First-principles data

[SG4] HfGaAl2 (space group P4/mmm) (remark: without LO-TO splitting): highest optical phonon frequency at Γ = 314 cm^-1
[DFT-PBEsol] ScIn2N3 (space group Imm2) (remark: without LO-TO splitting): highest optical phonon frequency at Γ = 581 cm^-1
[rVV10] 2H-WSe2 (remark: without LO-TO splitting): highest optical phonon frequency at Γ = 289 cm^-1; vs experiment: highest zone-centre phonon = 310 cm⁻¹ (resonant Raman scattering)
[DFT-HSE06] KLa2NbO6 (space group C2/m), (010) in-plane biaxial strain of +3% (remark: without LO-TO splitting): highest optical phonon frequency at Γ = 794 cm^-1
[SevenNet-0 (machine-learned potential)] In2Si2S3O3 (space group P1) (remark: without LO-TO splitting): highest optical phonon frequency at Γ = 746 cm^-1
[PET-OMat-S (machine-learned potential)] LaCuAlSi2 (space group I4mm) (remark: without LO-TO splitting): highest optical phonon frequency at Γ = 332 cm^-1
[DFT-PBEsol] Nb2VAu (space group P4/mmm) (remark: without LO-TO splitting): highest optical phonon frequency at Γ = 261 cm^-1
[DFT-r2SCAN] LaYOs2Ge2Si4 (space group Amm2) (remark: without LO-TO splitting): highest optical phonon frequency at Γ = 453 cm^-1
[DFT-r2SCAN] post-perovskite CaSnO3, uniaxially strained by +2% along [100], zero transverse strain (remark: without LO-TO splitting): highest optical phonon frequency at Γ = 687 cm^-1
[DFT-r2SCAN] Ga2AlB3N2P4 (space group Cm) (remark: without LO-TO splitting): highest optical phonon frequency at Γ = 914 cm^-1
[DFT-r2SCAN] Li2YAlSeS3 (space group Pm), on the lattice of Li2YScSeS3 (remark: without LO-TO splitting): highest optical phonon frequency at Γ = 361 cm^-1
[AM05] BaMg3La2 (space group P4/mmm) (remark: without LO-TO splitting): highest optical phonon frequency at Γ = 200 cm^-1
[DFT-PBEsol] CsRbCd2P2 (space group P4mm), (001) in-plane biaxial strain of -0.8% (remark: without LO-TO splitting): highest optical phonon frequency at Γ = 252 cm^-1
[DFT-r2SCAN] Cu2Au2SnPbO4 (space group C2) (remark: without LO-TO splitting): highest optical phonon frequency at Γ = 565 cm^-1
[DFT-r2SCAN] B2NAs (space group P-4m2), uniaxial [001] strain of -1.6% (remark: without LO-TO splitting): highest optical phonon frequency at Γ = 867 cm^-1
[DFT-HSE06] LuCuSi (space group P63mc), +2% biaxial strain in the (0001) plane (remark: without LO-TO splitting): highest optical phonon frequency at Γ = 295 cm^-1
[PET-OMAD-S (machine-learned potential)] MgSe (space group R3m) (remark: without LO-TO splitting): highest optical phonon frequency at Γ = 297 cm^-1
[DFT-r2SCAN] NaAlS2 (space group C2/c), on the lattice of InAlS2 (remark: without LO-TO splitting): highest optical phonon frequency at Γ = 514 cm^-1
[PET-OMAD-S (machine-learned potential)] NbTi5C6 (space group P-3m1) (remark: without LO-TO splitting): highest optical phonon frequency at Γ = 713 cm^-1
[DFT-PBEsol] SrAgBi (space group I41md), at 2 GPa (remark: without LO-TO splitting): highest optical phonon frequency at Γ = 168 cm^-1
[PET-OMat-S+D3(BJ) (machine-learned potential)] argutite (GeO2), [001]–[110] shear strain: +2.25% (remark: without LO-TO splitting): highest optical phonon frequency at Γ = 802 cm^-1; vs experiment: unstrained GeO2 (rutile-type, P42/mnm): highest zone-centre phonon = 873 cm⁻¹ (300 K, micro-Raman spectroscopy)
[HSE12] CV2 (space group P-3m1), +3% uniaxial strain along [0001], other dimensions held (remark: without LO-TO splitting): highest optical phonon frequency at Γ = 691 cm^-1
[DFT-HSE06] KGe2H3O5 (space group P1) (remark: without LO-TO splitting): highest optical phonon frequency at Γ = 3788 cm^-1
[DFT-PBEsol] Ca2LaTaO6 (space group C2/m), [100]–[010] shear strain: +3.38% (remark: without LO-TO splitting): highest optical phonon frequency at Γ = 763 cm^-1